witherite (BaCO3) in Pnma by r²SCAN -> volume per atom 15.3 Å^3/atom [measured: volume = 15.19 Å³/atom (diffraction)]
PtGa in No. 194 by r²SCAN -> volume per atom 16.9 Å^3/atom
Ba₃PbNd₈Pd₄O₂₀ in No. 30 by HSE -> volume per atom 15.0 Å^3/atom
3R-copper aluminum dioxide by r²SCAN+rVV10 -> volume per atom 9.8 Å^3/atom [measured: volume = 10.04 Å³/atom (diffraction)]
InAlO₃ in No. 160 by r²SCAN -> volume per atom 10.9 Å^3/atom
Ba₃Dy₄O₉ in No. 146 by r²SCAN -> volume per atom 17.0 Å^3/atom [measured: volume = 17.13 Å³/atom (diffraction)]
KCu₄Te₃ in No. 123 by r²SCAN+rVV10 -> volume per atom 22.6 Å^3/atom
Ni2ZrSi in Fm-3m by GGA-PBE -> volume per atom 13.7 Å^3/atom
LaAlF6 in R-3 by r²SCAN+rVV10 -> volume per atom 11.2 Å^3/atom
ScWReO₈ in No. 156 by rev-vdW-DF2 -> volume per atom 16.6 Å^3/atom
BiTe₃ in No. 5 by r²SCAN+rVV10 -> volume per atom 33.9 Å^3/atom
LaMo₂Si₂C in No. 123 by r²SCAN -> volume per atom 16.4 Å^3/atom
hexagonal Laves phase zirconium dialuminide by r²SCAN -> volume per atom 17.6 Å^3/atom
CaPo (calcium polonide) in No. 216 by r²SCAN+rVV10 -> volume per atom 46.8 Å^3/atom
Li₂HfCu in No. 129 by r²SCAN -> volume per atom 17.9 Å^3/atom
NaNiP in No. 129 by r²SCAN+rVV10 -> volume per atom 16.0 Å^3/atom
BaLaSnS in No. 63 by r²SCAN -> volume per atom 32.8 Å^3/atom
Mn5Si3-type Zr₅Si₃ in No. 193 by r²SCAN -> volume per atom 19.3 Å^3/atom [measured: volume = 18.71 Å³/atom (diffraction)]
LaIrIn in No. 189 by r²SCAN -> volume per atom 23.3 Å^3/atom
LaZrTaO₆ in No. 149 by PBE+D3 -> volume per atom 14.4 Å^3/atom
MnFeCo₄Ge₂ in No. 166 by r²SCAN -> volume per atom 11.5 Å^3/atom
LaRu₃C in No. 221 by r²SCAN -> volume per atom 14.9 Å^3/atom
SmNi4Sn in F-43m by r²SCAN -> volume per atom 14.6 Å^3/atom
NaCl-type yttrium monoantimonide by r²SCAN -> volume per atom 29.9 Å^3/atom [measured: volume = 29.28 Å³/atom (diffraction)]
CsLiO in No. 62 by HSE06+D3 -> volume per atom 18.0 Å^3/atom
L12 LuPd₃ by r²SCAN -> volume per atom 16.6 Å^3/atom [measured: volume = 16.43 Å³/atom (diffraction)]
NiPtSn₂ in No. 58 by r²SCAN -> volume per atom 18.8 Å^3/atom
Ac2RuAl in Pmmn by r²SCAN+rVV10 -> volume per atom 28.9 Å^3/atom
BaPd₅ in No. 191 by GGA-PBEsol -> volume per atom 18.7 Å^3/atom
KAgBr2 in P2/m by r²SCAN+rVV10 -> volume per atom 32.5 Å^3/atom
YAgSe2 in P212121 by r²SCAN+rVV10 -> volume per atom 24.5 Å^3/atom
Rh₃CuSn₂ in No. 65 by GGA-PBEsol -> volume per atom 15.1 Å^3/atom